Calculated properties

Mg3SSe2 [P3m1]; PET-OMAD-S (machine-learned potential); bulk modulus 48 GPa
ZrNbGaC [P3m1]; vdW-DF-cx; density of states within about 0.4 eV of the Fermi level 0.360 states/eV per atom
EuPtGe3 [I4mm], on the lattice of EuCoGe3; rSCAN; net moment 1.36 μB/atom; vs observed: unstrained EuPtGe3 (BaNiSn3-type tetragonal, I4mm): saturation moment per atom = 1.3 μB (single crystal, in a saturating field, 1.85 K, magnetisation)
CePt2Zn3 [P6/mmm, hexagonal]; rMS-RPBEl (remark: doubtful: it includes the strain energy of another functional's geometry); energy of formation -0.68 eV/atom
Cd5Be3S7Te [Cm, monoclinic], -1% strain applied along the [010] axis; MACE-MPA-0 (machine-learned potential); volume 22.0 Å³/atom
AuNa2AsS4 [Pmn21, orthorhombic]; HSE03; calculated smallest direct gap 1.752 eV
Pt2Mo-type VNi2, +2.4% biaxial strain parallel to (001); PET-OMAD-S (machine-learned potential); volume 11.3 Å³/atom; vs observed: unstrained VNi2 (Immm): volume = 11.57 Å³/atom (diffraction)
OsPt4Ni3 [I4/mmm, tetragonal]; r2SCAN; density of states within about 0.2 eV of the Fermi level 1.232 states/eV per atom; spin polarisation near the Fermi level -54.74 %; shear modulus (Hill average) 88.91 GPa; Young's modulus (Hill average) 238.5 GPa; elastic constant C11 335.8 GPa; elastic constant C12 209.2 GPa
SnW3Se5Te3 [P3m1, trigonal]; LDA; volume 22.7 Å³/atom
CaIrPb2 [Cmcm, orthorhombic]; PBEsol; density of states within about 0.2 eV of the Fermi level 0.507 states/eV per atom
Ta9Cu [Cmmm], at 1.5 GPa; r²SCAN-L; density of states within about 0.2 eV of the Fermi level 1.248 states/eV per atom
Zn2OCl2 [Fddd]; PBEsol; hole mass (harmonic mean over directions) 1.261 m_e
Ta5Mn4Ni [P4/mmm, tetragonal], under 12 GPa pressure; r2SCAN; change in volume -4.353 %
TaNb2VN4 [Pmm2, orthorhombic], under 6 GPa pressure; r2SCAN; lowest optical phonon at the zone centre (negative if imaginary) 186.2 cm⁻¹
Cr2Ru [P-3m1, trigonal]; r2SCAN (remark: doubtful); bulk modulus 161 GPa
NaO2Br [C2/c], on the lattice of NaO2Cl; HSE06; calculated smallest direct gap 3.055 eV
Pb3Si3N8 [P-6], on the lattice of Ge3Si3N8; PBEsol; elastic constant C11 341.6 GPa; elastic constant C12 196.7 GPa; elastic constant C13 136.4 GPa; elastic constant C33 447.8 GPa; elastic constant C44 -8.72 GPa
BiAlF6 [R-3]; PBEsol; median energy of the optical transitions 8.988 eV
BiAlO3 [R-3c, rhombohedral]; HSE06+BSE; refractive index at 589 nm with excitons 2.736
SrCd5Bi4 [P-3m1, trigonal], +0.5% strain applied along the [11-20] axis; r2SCAN; density of states within about 0.2 eV of the Fermi level 0.231 states/eV per atom; energy relative to the unstrained cell 0.047 meV/atom; uniaxial stress, positive in tension 0.159 GPa
Sb2STe2 [P2/m], +2% uniaxial strain along [010], other dimensions held; B3PW91; calculated band gap 0.89 eV
Sr3GeS [Pm-3m, cubic]; BEEF-vdW; longitudinal speed of sound in a polycrystal 4.072 km/s; transverse speed of sound in a polycrystal 2.435 km/s; elastic Debye temperature 242.4 K
CoSnBr6 [R-3, rhombohedral]; PBEsol; energy of formation -0.59 eV/atom
Sc2HfPd [P4/mmm, tetragonal]; N12-SX; density of states within about 0.2 eV of the Fermi level 0.706 states/eV per atom; mean Fermi velocity 4.206 10⁵ m/s